Compound; Space group; Case; Method; Remark; Result; experiment
zinc aluminum telluride (ZnAl2Te4); Fd-3m; -; PBEsol; -; calculated minimum vertical band gap 0.750 eV; -
Sc3Cu2Zn; P4/mmm; -; PBEsol; -; "elastic stiffness constant C33 133.9 GPa; elastic stiffness constant C44 60.09 GPa; polycrystalline Poisson's ratio ν (Hill average) 0.284; polycrystalline longitudinal elastic wave velocity vl 5.404 km s⁻¹; isotropic aggregate VS 2.967 km s⁻¹; Debye temperature from elastic constants 382.9 K"; -
MgZr3N; Pmmm; -3.6% biaxial strain in the (100) plane; PBEsol; -; calculated E_gap 0.00 eV; -
TiSnPtS6; R3; -1.2% biaxial strain in the (0001) plane; SevenNet-0+D3(BJ) (machine-learned potential); doubtful: it relaxed to a cell whose proportions differ from the given one's by over 8%; frequency of the lowest Γ-point optical mode (negative values denote imaginary frequencies) 56.51 cm⁻¹; -
K4SeS5; Cm; -; PBEsol; -; calculated E_gap 1.08 eV; -
CaGeO2S; P4mm; -; LAK; -; average volume per atom 15.0 A^3/atom; -
InGa5Sb6; P3m1; -; MACE-MPA-0+D3(BJ) (machine-learned potential); without LO-TO splitting; ω_max(Γ) 212 cm⁻¹; -
SrGa4O7; C2/c; +1.5% uniaxial strain along [010], other dimensions held; PBEsol; without LO-TO splitting; ω_max(Γ) 788 cm⁻¹; -
Ti3InAl2; P4/mmm; -; LDA; -; average volume per atom 16.1 A^3/atom; -
Cs2NaIrCl6; Fm-3m; -; r²SCAN; -; "frequency of the lowest Γ-point optical mode (negative values denote imaginary frequencies) 53.49 cm⁻¹; orientationally averaged electronic relative permittivity εr,∞ 3.074; static refractive index n(0) averaged over directions 1.753; ne − no 0.000"; -
Mg2BeHgZn2Te3S3; P1; -; optPBE-vdW; -; effective mass of electrons 0.16 mₑ; -
W2Ta3; C2/m; -; SevenNet-0 (machine-learned potential); -; compression modulus 239 GPa; Ta0.6W0.4 (alloy, Im-3m): bulk modulus 237.9 GPa (298 K, ultrasonic pulse superposition)
Be6S5O; P31m; -; rVV10; -; "polycrystalline longitudinal elastic wave velocity vl 9.113 km s⁻¹; isotropic aggregate VS 5.489 km s⁻¹; Debye temperature from elastic constants 766.2 K"; -
HgAl4Sb4S; R3m; -; HSE06; -; effective mass of electrons 0.14 mₑ; -
KLaSn2O6; C2/m; -; r²SCAN; -; "orientationally averaged electronic relative permittivity εr,∞ 3.183; static refractive index n(0) averaged over directions 1.784"; -
calcium indium sulfide (CaIn2S4); Cccm; -; r2SCAN+D3(BJ)-ATM; -; heat of formation -1.29 eV atom⁻¹; -
Y2AsBi; P4/nmm; -; HSE06; -; frequency of the lowest Γ-point optical mode (negative values denote imaginary frequencies) -46.60 cm⁻¹; -
Ag2CdSiSe3Te; Cm; -3% biaxial strain in the (100) plane; PET-OMAD-S (machine-learned potential); -; average volume per atom 25.4 A^3/atom; -
Ti4SiC2S; P-6m2; -; PET-OMat-S (machine-learned potential); -; compression modulus 171 GPa; -
Ta2O5; Pmmn; -3% biaxial strain in the (001) plane, other dimensions held; HSE03; -; calculated minimum vertical band gap 4.573 eV; unstrained Ta2O5 (Amm2): band gap 4.0 eV (powder, diffuse reflectance)
Ni2AuAg; Fm-3m; on the lattice of Ni2AuSn; BEEF-vdW; -; frequency of the lowest Γ-point optical mode (negative values denote imaginary frequencies) 111.6 cm⁻¹; -
Rb2CaZnF6; Fm-3m; -; HSE06; -; average volume per atom 15.9 A^3/atom; -
TaTiC2; Pmmn; -; r²SCAN; -; "density ρ 9.817 g/cc; average nearest-neighbour interatomic distance 2.189 angstrom; lattice parameter a 3.119 angstrom; b-axis length 4.405 angstrom; cell parameter along the c axis 6.227 angstrom; avg. NN distance at the Ti site (6 neighbors) 2.196 angstrom"; -
HfZrSe2Te2; P-3m1; -; r2SCAN+D3(BJ); without LO-TO splitting; ω_max(Γ) 233 cm⁻¹; -
Au2CuSbSe4; I-42m; at 2 GPa; r²SCAN; -; change in cell volume -2.919 %; -
gallium niobate (GaNbO4); I-4; -; r²SCAN; without LO-TO splitting; ω_max(Γ) 1031 cm⁻¹; -
I3BrCl4; Pm; -; rVV10; -; heat of formation -0.45 eV atom⁻¹; -
TaNiCo4; F-43m; -; EAM (force field); without LO-TO splitting; ω_max(Γ) 468 cm⁻¹; -
NiZnGe; P4/nmm; -; PBEsol; -; bulk resistivity at room temperature 13.7 uOhm cm; -
TaZnGa2; P4/mmm; -; r2SCAN+rVV10; -; calculated E_gap 0.00 eV; -
Cs2ZnGeTe4; I-42m; -; PBEsol; doubtful; "orientationally averaged electronic relative permittivity εr,∞ 7.533; static refractive index n(0) averaged over directions 2.745"; -
HfNi3Zn4; I4/mmm; -; SCAN; -; average DOS within approximately ±0.2 eV of the Fermi level 0.389 states/eV per atom; -